DFT results

Calculations on Cd4ZnHgS6 in P1 with Stillinger-Weber (force field) yield a G_VRH of 35.66 GPa, a VRH-averaged elastic modulus E of 90.30 GPa, a Voigt-Reuss-Hill Poisson ratio ν_VRH of 0.266, a vL (polycrystal) of 4.623 km/s, a transverse elastic wave velocity in the polycrystal of 2.610 km/s and a θD from the mean sound velocity of 299.7 K.
With MACE-MPA-0 (machine-learned potential), we obtain for CuPd₂Sc₃ in P-3m1, No. 164 (using the Sc₃Au₂Cu cell parameters) a G_VRH of 32.88 GPa, a VRH-averaged elastic modulus E of 85.28 GPa, an elastic stiffness constant C11 of 115.3 GPa, an elastic stiffness constant C12 of 48.93 GPa, an elastic stiffness constant C13 of 46.73 GPa and an elastic stiffness constant C33 of 114.4 GPa.
With MACE-MPA-0+D3(BJ) (machine-learned potential), we obtain for GeMgO₃ in P2₁/m, No. 11 a G_VRH of 33.28 GPa, a VRH-averaged elastic modulus E of 84.89 GPa and a Voigt-Reuss-Hill Poisson ratio ν_VRH of 0.276.
Calculations on O₈Sr₆Ta in Fm-3m, No. 225 with SevenNet-l3i5 (machine-learned potential) yield a G_VRH of 38.72 GPa, a VRH-averaged elastic modulus E of 98.71 GPa, an elastic stiffness constant C11 of 119.8 GPa, an elastic stiffness constant C12 of 49.61 GPa, an elastic stiffness constant C44 of 41.33 GPa and a Voigt-Reuss-Hill Poisson ratio ν_VRH of 0.275.
With GFN1-xTB (tight binding), we obtain for HgPb₃Se₂Te₂ in Cmmm, No. 65 a G_VRH of 42.06 GPa, a VRH-averaged elastic modulus E of 108.6 GPa, a Voigt-Reuss-Hill Poisson ratio ν_VRH of 0.290, a vL (polycrystal) of 3.906 km/s, a transverse elastic wave velocity in the polycrystal of 2.123 km/s and a θD from the mean sound velocity of 233.7 K.
With DFT-PBEsol, we obtain for CaHfN₂ in I4₁/amd, No. 141 a G_VRH of 89.37 GPa, a VRH-averaged elastic modulus E of 230.2 GPa, an elastic stiffness constant C11 of 386.3 GPa, an elastic stiffness constant C12 of 89.97 GPa, an elastic stiffness constant C13 of 84.11 GPa and an elastic stiffness constant C33 of 342.8 GPa.
With CHGNet 0.3.0 (machine-learned potential), we obtain for Ac2CrAlO6 in P4/mmm (remark: not the ground state) a G_VRH of 71.96 GPa, a VRH-averaged elastic modulus E of 190.2 GPa, an elastic stiffness constant C11 of 291.4 GPa, an elastic stiffness constant C12 of 136.5 GPa, an elastic stiffness constant C13 of 126.7 GPa and an elastic stiffness constant C33 of 241.4 GPa.
Calculations on AgCl₅Na₄ in Immm, No. 71 (using the KNa₄Cl₅ cell parameters) with DFT-r2SCAN yield a G_VRH of 11.07 GPa, a VRH-averaged elastic modulus E of 27.83 GPa, a Voigt-Reuss-Hill Poisson ratio ν_VRH of 0.258, a vL (polycrystal) of 3.603 km/s and a transverse elastic wave velocity in the polycrystal of 2.059 km/s.
Calculations on CaGa₆Ir in P4/mmm, No. 123 with MACE-MPA-0 (machine-learned potential) yield a G_VRH of 27.58 GPa, a VRH-averaged elastic modulus E of 72.77 GPa, an elastic stiffness constant C11 of 96.09 GPa, an elastic stiffness constant C12 of 39.55 GPa, an elastic stiffness constant C13 of 57.12 GPa and an elastic stiffness constant C33 of 112.4 GPa.
With MACE-MPA-0 (machine-learned potential), we obtain for Pb₂Si₁₃Sn in P-42m, No. 111 (using the SnGe₂Si₁₃ cell parameters) a G_VRH of 26.19 GPa, a VRH-averaged elastic modulus E of 72.68 GPa, an elastic stiffness constant C11 of 131.9 GPa, an elastic stiffness constant C12 of 92.86 GPa, an elastic stiffness constant C13 of 96.72 GPa and an elastic stiffness constant C33 of 132.9 GPa.
Calculations on SeTe₄Zn₅ in I-4, No. 82 with Stillinger-Weber (force field) yield a G_VRH of 24.60 GPa, a VRH-averaged elastic modulus E of 65.16 GPa, an elastic stiffness constant C11 of 92.36 GPa, an elastic stiffness constant C12 of 46.55 GPa, an elastic stiffness constant C13 of 48.12 GPa and an elastic stiffness constant C33 of 86.32 GPa.
Calculations on SnZn4SeTe4 in I4/mmm with PET-MAD-S 1.6 (machine-learned potential) yield a G_VRH of 30.89 GPa, a VRH-averaged elastic modulus E of 78.03 GPa, an elastic stiffness constant C11 of 99.13 GPa, an elastic stiffness constant C12 of 39.34 GPa, an elastic stiffness constant C13 of 33.48 GPa and an elastic stiffness constant C33 of 85.30 GPa.
With PET-MAD-S 1.6+D3(BJ) (machine-learned potential), we obtain for Hg₃Se₂SnTe₂ in Cmm2, No. 35 a G_VRH of 11.82 GPa, a VRH-averaged elastic modulus E of 31.58 GPa, a Voigt-Reuss-Hill Poisson ratio ν_VRH of 0.336, a vL (polycrystal) of 2.510 km/s, a transverse elastic wave velocity in the polycrystal of 1.248 km/s and a θD from the mean sound velocity of 132.7 K.
With PET-OMat-S (machine-learned potential), we obtain for MnFe3PtNi3 in Imm2 a G_VRH of 77.72 GPa, a VRH-averaged elastic modulus E of 196.9 GPa, a Voigt-Reuss-Hill Poisson ratio ν_VRH of 0.266, a vL (polycrystal) of 4.874 km/s, a transverse elastic wave velocity in the polycrystal of 2.750 km/s and a θD from the mean sound velocity of 397.9 K.
Calculations on InLuO₃ in R3c, No. 161 with DFT-r2SCAN yield a G_VRH of 66.80 GPa, a VRH-averaged elastic modulus E of 176.8 GPa, an elastic stiffness constant C11 of 284.0 GPa, an elastic stiffness constant C12 of 151.0 GPa, an elastic stiffness constant C13 of 113.7 GPa and an elastic stiffness constant C33 of 210.5 GPa.
With MACE-MPA-0+D3(BJ) (machine-learned potential), we obtain for Cl₆GdIn in C2/c, No. 15 a G_VRH of 6.43 GPa, a VRH-averaged elastic modulus E of 15.79 GPa and a Voigt-Reuss-Hill Poisson ratio ν_VRH of 0.228.
With PET-OMat-S (machine-learned potential), we obtain for Hf₂NiSi₂ in C2/m, No. 12 a G_VRH of 95.61 GPa, a VRH-averaged elastic modulus E of 240.6 GPa, a Voigt-Reuss-Hill Poisson ratio ν_VRH of 0.258, a vL (polycrystal) of 5.410 km/s, a transverse elastic wave velocity in the polycrystal of 3.088 km/s and a θD from the mean sound velocity of 408.6 K.
With DFT-PBEsol, we obtain for AlGaIn₂P₄ in P3m1, No. 156 a G_VRH of 37.76 GPa, a VRH-averaged elastic modulus E of 96.89 GPa, an elastic stiffness constant C11 of 127.7 GPa, an elastic stiffness constant C12 of 51.28 GPa and an elastic stiffness constant C13 of 39.07 GPa.
Calculations on AlBr₆Sc in Fm-3m, No. 225 with PET-MAD-S 1.6+D3(BJ) (machine-learned potential) yield a G_VRH of 23.63 GPa, a VRH-averaged elastic modulus E of 58.86 GPa, an elastic stiffness constant C11 of 85.94 GPa, an elastic stiffness constant C12 of 14.93 GPa, an elastic stiffness constant C44 of 17.89 GPa and a Voigt-Reuss-Hill Poisson ratio ν_VRH of 0.246.
With PET-OMAD-S (machine-learned potential), we obtain for N₃ScSn₂ in P-3m1, No. 164 a G_VRH of 66.03 GPa, a VRH-averaged elastic modulus E of 173.6 GPa, an elastic stiffness constant C11 of 255.9 GPa, an elastic stiffness constant C12 of 101.7 GPa, an elastic stiffness constant C13 of 105.9 GPa and an elastic stiffness constant C33 of 267.6 GPa.
Calculations on CoCu₅ in P2/m, No. 10 (using the AlCu₅ cell parameters) with MACE-MPA-0 (machine-learned potential) yield a G_VRH of 39.75 GPa, a VRH-averaged elastic modulus E of 106.0 GPa, a Voigt-Reuss-Hill Poisson ratio ν_VRH of 0.334, a vL (polycrystal) of 4.350 km/s, a transverse elastic wave velocity in the polycrystal of 2.173 km/s and a θD from the mean sound velocity of 313.7 K.
Calculations on Ge₂S₂SnTe in P-3m1, No. 164 with PET-OMAD-S (machine-learned potential) yield a G_VRH of 33.35 GPa, a VRH-averaged elastic modulus E of 84.44 GPa, an elastic stiffness constant C11 of 102.2 GPa, an elastic stiffness constant C12 of 29.41 GPa, an elastic stiffness constant C13 of 47.56 GPa and an elastic stiffness constant C33 of 87.88 GPa.
With PET-MAD-S 1.6 (machine-learned potential), we obtain for YWF6 in Fm-3m a G_VRH of 28.14 GPa, a VRH-averaged elastic modulus E of 76.64 GPa, an elastic stiffness constant C11 of 252.9 GPa, an elastic stiffness constant C12 of 12.03 GPa, an elastic stiffness constant C44 of 3.63 GPa and a Voigt-Reuss-Hill Poisson ratio ν_VRH of 0.362.
Calculations on Ag₅AsSc in P4/mmm, No. 123 (using the ScPd₅As cell parameters) with MACE-MPA-0 (machine-learned potential) yield a G_VRH of 36.21 GPa, a VRH-averaged elastic modulus E of 102.3 GPa, an elastic stiffness constant C11 of 221.2 GPa, an elastic stiffness constant C12 of 174.9 GPa, an elastic stiffness constant C13 of 182.4 GPa and an elastic stiffness constant C33 of 225.7 GPa.
Calculations on CuRbS₂Zn in Cmme, No. 67 with DFT-PBEsol yield a G_VRH of 11.76 GPa, a VRH-averaged elastic modulus E of 30.82 GPa, a Voigt-Reuss-Hill Poisson ratio ν_VRH of 0.310, a vL (polycrystal) of 3.213 km/s and a transverse elastic wave velocity in the polycrystal of 1.686 km/s.
In experiments on unstrained HgSe (F-43m), the shear modulus is 14.8 GPa (isotropic average of measured elastic constants). Calculations on HgSe in R3m, No. 160 (using the CdSe cell parameters) with DFT-r2SCAN yield a G_VRH of 12.41 GPa, a VRH-averaged elastic modulus E of 34.70 GPa, an elastic stiffness constant C11 of 75.01 GPa, an elastic stiffness constant C12 of 51.41 GPa, an elastic stiffness constant C13 of 43.20 GPa and an elastic stiffness constant C33 of 85.29 GPa.
Calculations on Cu2Ag in C2/m with EAM (force field) yield a G_VRH of 34.85 GPa, a VRH-averaged elastic modulus E of 95.92 GPa, an energy relative to the P63/mmc phase of -182.8 meV atom⁻¹, a Voigt-Reuss-Hill Poisson ratio ν_VRH of 0.376, a vL (polycrystal) of 4.295 km/s and a transverse elastic wave velocity in the polycrystal of 1.913 km/s.
With MACE-MPA-0 (machine-learned potential), we obtain for CoHf₂V₃ in R-3m, No. 166 a G_VRH of 49.29 GPa, a VRH-averaged elastic modulus E of 133.6 GPa, an elastic stiffness constant C11 of 209.2 GPa, an elastic stiffness constant C12 of 118.5 GPa, an elastic stiffness constant C13 of 121.1 GPa and an elastic stiffness constant C33 of 251.6 GPa.
With PET-OMat-S (machine-learned potential), we obtain for O₃TiV in Pm-3m, No. 221 (remark: not the ground state) a G_VRH of 48.10 GPa, a VRH-averaged elastic modulus E of 133.5 GPa, an elastic stiffness constant C11 of 258.8 GPa, an elastic stiffness constant C12 of 159.5 GPa, an elastic stiffness constant C13 of 175.1 GPa and an elastic stiffness constant C33 of 240.8 GPa.
With PET-OMat-S (machine-learned potential), we obtain for LiRhSnTi in F-43m, No. 216 a G_VRH of 58.88 GPa, a VRH-averaged elastic modulus E of 153.3 GPa, an elastic stiffness constant C11 of 179.0 GPa, an elastic stiffness constant C12 of 104.4 GPa, an elastic stiffness constant C44 of 80.00 GPa and a Voigt-Reuss-Hill Poisson ratio ν_VRH of 0.302.
Calculations on CoW in Pm-3m, No. 221 with EAM (force field) (remark: not the ground state) yield a G_VRH of 93.09 GPa, a VRH-averaged elastic modulus E of 249.6 GPa, an elastic stiffness constant C11 of 338.9 GPa, an elastic stiffness constant C12 of 222.0 GPa, an elastic stiffness constant C44 of 127.2 GPa and a Voigt-Reuss-Hill Poisson ratio ν_VRH of 0.341.
With PET-MAD-S 1.6 (machine-learned potential), we obtain for HgLi₂S₂Se₂Si in Fmm2, No. 42 a G_VRH of 18.84 GPa, a VRH-averaged elastic modulus E of 48.76 GPa, a Voigt-Reuss-Hill Poisson ratio ν_VRH of 0.294, a vL (polycrystal) of 3.868 km/s, a transverse elastic wave velocity in the polycrystal of 2.089 km/s and a θD from the mean sound velocity of 246.5 K.